Calculated properties

formula & experimental value & method & calculated maximum gap around the Fermi energy [eV] & calculated E_gap (HOMO-LUMO) [eV] \\
\hline
half-Heusler ZnLiAs & band gap = 1.51 eV (300 K, optical absorption edge) & LDA & 0.557 & 0.557 \\